Within r²SCAN, a (11-20)-oriented CaMgAu2 surface (R-3m) (7.0 Å slab) is found to have a mean NN distance of 2.793 Å, a z_max − z_min of the slab's atomic positions of 5.189 Å and a minimum atomic pair distance r_min of 2.675 Å.
Ta4CrMn (P4/mmm) was studied in r²SCAN, where its atomic volume equals 15.7 Å^3/atom.
Within GGA-PBEsol, Va_{La}^× (site 1 of 2) in La3ZnO6 (Cmc21) (40-atom supercell, elemental reference states) (remark: doubtful: a reported test of magnetic order or of stability may not show what is said of it) is found to have a formation energy of 12.75 eV.
Ga_{Tl}^× in LiTl2GaF6 (P-3m1) (30-atom supercell, elemental reference states) was studied in GGA-PBEsol, where its formation energy equals 0.69 eV.
Ru3Ir (P63/mmc) was studied in LDA, where its DOS within ~0.2 eV of E_F equals 0.866 states/eV per atom.
Within r²SCAN, a (11-20)-oriented TiNb3C2P2 surface (P3m1) (4.9 Å slab) is found to have a mean NN distance of 2.215 Å, a z_max − z_min of the slab's atomic positions of 3.807 Å and a minimum atomic pair distance r_min of 2.083 Å.
Within MACE-MPA-0 (machine-learned potential), N_{i}^× in Ti3Ta3C4Si2 (P-3m1) (48-atom supercell, elemental reference states) is found to have a formation energy of -0.87 eV.
Within HSE, Mg3Zn3S5Se (Cm) is found to have a unit-cell parameter a of 6.836 Å, a b of 11.88 Å and a cell parameter along the c axis of 6.843 Å.
Ga_{Ag} in chalcopyrite silver indium disulfide (I-42d) (substitution level 1/8) was studied in HSE, where its computed largest eigenvalue gap in the neighborhood of the Fermi level equals 0.509 eV and its computed ε(lowest unoccupied) − ε(highest occupied) equals 0.470 eV. Experiment gives undoped AgInS2 (chalcopyrite, I-42d) a band gap of 1.9 eV.
A sheet of MoTe2 (P-6m2) (1 layer) was studied in rVV10, where its energy of cleavage equals 0.41 J/m^2.
Within GGA-PBEsol, a (010)-oriented LiFeAl2O6 surface (C2/m) (12.6 Å slab) (remark: not the ground state) is found to have a surface energy per unit area of 1.47 J/m^2.
Within r²SCAN, the (100) surface of CaMgCu (P4/nmm) (12.7 Å film) is found to have an electron work function of 3.23 eV.
Within r²SCAN, Va_{Zr}^× (12-fold site) in Zr3B4 (Immm) (35-atom supercell) is found to have a mean outward relaxation of the nearest neighbours around the defect of 0.015 Å and a largest displacement of a host atom of 0.071 Å.
Pt6Ir4AlCo (Amm2) was studied in HSE (remark: not the ground state; doubtful), where its atomic volume equals 14.5 Å^3/atom.
Va_{In}^× (site 1 of 7) in In7GaTe3Se5 (P3m1) (48-atom supercell) was studied in HSE06+D3(BJ) (remark: doubtful), where its total spin moment per cell equals 1 Bohr magnetons.
Within LDA, a (010)-oriented Sc6SiSe5 surface (C2/m) (5.7 Å slab) is found to have a computed E_g of 0.00 eV.
Within GGA-PBEsol, Ag3In (I4/mmm) is found to have an atomic volume of 17.7 Å^3/atom. In experiments on Ag3In (Pm-3m), the volume is 17.79 Å³/atom (diffraction).
Within GGA-PBEsol, Va_{Mg}^× in Mg4Bi3 (I-43d) (28-atom supercell) is found to have a DOS within ~0.4 eV of E_F of 0.564 states/eV per atom.
Within HSE06+D3(BJ), SiGe3S4 (Cm) is found to have an atomic volume of 22.6 Å^3/atom.
BaLaSr2Zn (Cmcm) was studied in r²SCAN, where its atomic volume equals 43.9 Å^3/atom.
ZrSn2S4Se2 (C2/m) was studied in HSE06+D3, where its mean interlayer distance equals 6.192 Å.
A neutral Sc vacancy (site 1 of 2) in Y2Sc4InN7 (C2/m) (42-atom cell, from the pure elements) was studied in r2SCAN+rVV10, where its formation energy equals 10.26 eV.
A 2D form of ZrSnS2Se2 (Cm) (2 ML) was studied in r2SCAN+D3(BJ) (remark: doubtful), where its IP equals 6.40 eV.
Within r2SCAN+rVV10, Pb_{Al} (site 6 of 6) in ordered AlP0.875As0.125 (Amm2) (substitution level 1/16) is found to have a computed largest eigenvalue gap in the neighborhood of the Fermi level of 1.041 eV and a computed ε(lowest unoccupied) − ε(highest occupied) of 0.000 eV.
Within HSE, Fe_{Ti} (15-fold site) in Ti3SnN (Cmcm) (substitution level 1/18) is found to have a spin polarization P close to the Fermi level of -5.59 %, a total spin moment per cell of 3.32 Bohr magnetons and a largest atomic spin magnetic moment of 3.185 Bohr magnetons.
Cr2Ti3NbN6 (P3m1) was studied in PBEsol+DMFT, where its max. long-lived d moment (PM state) equals 2.536 Bohr magnetons and its max. instantaneous d moment equals 2.840 Bohr magnetons.
Within PET-OMat-S (machine-learned potential), Mn substituting for V (site 1 of 2) in V3Cr5 (Cmmm) (1 in 12) is found to have a substitution energy of -0.07 eV.
Within GGA-PBEsol, Va_{Pd}^× in CsRbPdS2 (Imm2) (35-atom supercell, elemental reference states) is found to have a formation energy of 2.77 eV.
ordered Nb3In0.5Ga0.5 (Pm-3) was studied in WC, where its formation energy per atom equals -0.10 eV atom⁻¹.
HfSeTe (Pm) was studied in HSE06+D3(BJ) (remark: doubtful: it includes the strain energy of another functional's geometry), where its formation energy per atom equals -1.23 eV atom⁻¹.
O_{i}^× in Sc3TaPt12 (P4/mmm) (32-atom supercell, elemental reference states) was studied in SevenNet-l3i5 (machine-learned potential), where its formation energy equals 0.19 eV.
Ni substituting for Pt (site 3 of 3) in Pt5Au (P4/mmm) (10% Ni) was studied in HSE (remark: doubtful: the cells may be in different spin or electronic states, so their differences needn't come from the stated change), where its DOS within ~0.4 eV of E_F equals 0.610 states/eV per atom, its spin polarization P close to the Fermi level equals -22.17 % and its total spin moment per cell equals 4.582 Bohr magnetons.